Calculated properties

GaH₁₂NSi₃ (R3m) by PET-MAD-S 1.6+D3(BJ) (machine-learned potential) → elastic modulus C11 10.70 GPa, elastic modulus C12 7.40 GPa, elastic modulus C13 2.74 GPa, elastic modulus C33 17.28 GPa, elastic modulus C44 2.28 GPa
CuPdIn (C2/m) by HSE06 → calculated band-gap energy 0.00 eV
PdAl (P213), +2% biaxial strain in the (001) plane, other dimensions held by r2SCAN → D(E) averaged from about 0.2 eV below to about 0.2 eV above EF 0.264 states/eV per atom, elastic strain energy 12.85 meV per atom, mean biaxial stress (tension positive) 6.778 GPa
monoclinic tungsten diphosphide, (100) in-plane biaxial strain of -3% by PBEsol → D(E) averaged from about 0.2 eV below to about 0.2 eV above EF 0.312 states/eV per atom, elastic strain energy 34.60 meV per atom, mean biaxial stress (tension positive) -13.18 GPa
GeNiPd (P4/nmm) by RPA@r²SCAN → formation enthalpy -0.44 eV atom⁻¹
LaCuO3 (R-3c), -0.5% biaxial strain in the (10-10) plane by r2SCAN → calculated band-gap energy 0.00 eV
Cs4Pt2S2TeSe (Cm), at 6 GPa by HSE06 → calculated direct band gap 2.281 eV
Al₃Ru₆TaZr₂ (Cmmm), fixed Zr₂TaRu₆In₃ cell by HSE06 → D(E) averaged from about 0.4 eV below to about 0.4 eV above EF 0.304 states/eV per atom
wurtzite InN (P63mc), +1.5% shear strain between [1-100] and [0001] by HSE12s → calculated direct band gap 0.797 eV [measured: unstrained InN (P63mc): band gap = 0.68 eV (300 K, direct)]
Cd₃HgS₂Se₂ (R3m), (10-10) in-plane biaxial strain of +2% by PET-MAD-S 1.6 (machine-learned potential) → atomic volume 27.8 Å^3/atom
HgSe (mercury selenide) (P3₂21), [1-100] axis strained uniaxially by -0.75% by HSE06 → atomic volume 29.3 Å^3/atom [measured: unstrained HgSe (F-43m): volume = 28.15 Å³/atom (diffraction)]
CaCr₄MnSe₈ (F-43m), [111] axis strained uniaxially by +1% by PET-OMat-S (machine-learned potential) (remark: without LO-TO splitting) → maximum zone-center phonon frequency (no LO-TO splitting) 271 cm^-1
AsIn₄PSb₂ (R3m) by MACE-MPA-0+D3(BJ) (machine-learned potential) (remark: without LO-TO splitting) → maximum zone-center phonon frequency (no LO-TO splitting) 290 cm^-1
ZnHg3S3Se (R3m) by PBEsol → density 7.083 g/cc, mean nearest-neighbor separation 2.471 angstrom, a 4.098 angstrom, unit-cell parameter c 40.73 angstrom, mean bond length between the Zn site and its 4 nearest neighbours 2.411 angstrom
ZrAgAl (P-6m2) by PBEsol → lowest zone-centre optic mode frequency (negative when imaginary) 107.9 cm^-1
CaF₈Pb₃ (Pm-3m) by optPBE-vdW → directionally averaged hole effective mass (harmonic mean) 2.549 m_e, modulus of rigidity (Hill average) 25.26 GPa, Young's modulus (Voigt–Reuss–Hill average) 67.73 GPa, ω_max(Γ) of the simulation cell 338.8 cm^-1, formation energy referenced to the Fm-3m phases of CaF₂ and PbF₂ 13.34 meV per atom, Poisson's ratio (Voigt–Reuss–Hill average) 0.341
Al₃Bi₃In₄P₄ (R3m) by PET-MAD-S 1.6 (machine-learned potential) → lowest zone-centre optic mode frequency (negative when imaginary) 21.09 cm^-1
chalcopyrite ZnSnN2 (I-42d), at 2.5 GPa by HSE06 → calculated band-gap energy 1.28 eV
MoSi (P4/nmm), fixed MoAl cell by r²SCAN-L → D(E) averaged from about 0.2 eV below to about 0.2 eV above EF 0.349 states/eV per atom, mean carrier speed at the Fermi energy 3.727 10⁵ m/s
B₃Ga₂P₅ (Imm2) by PBEsol → formation enthalpy -0.26 eV atom⁻¹
GeSSb₄Te₆ (P-3m1) by r2SCAN → directionally averaged hole effective mass (harmonic mean) 0.095 m_e
CdSSe₂Zn₂ (Imm2), fixed MgZn₂SSe₂ cell by PBEsol → calculated direct band gap 1.079 eV
Bi₃CsRb₂SSe₃Te₂ (Cm) by r2SCAN → Cs–neighbour distance averaged over the 6 closest atoms 3.609 angstrom, Rb–neighbour distance averaged over the 6 closest atoms 3.543 angstrom
AlBaGaS₄ (P4/nbm) by LAK (remark: doubtful: it includes the strain energy of another functional's geometry) → formation enthalpy -1.62 eV atom⁻¹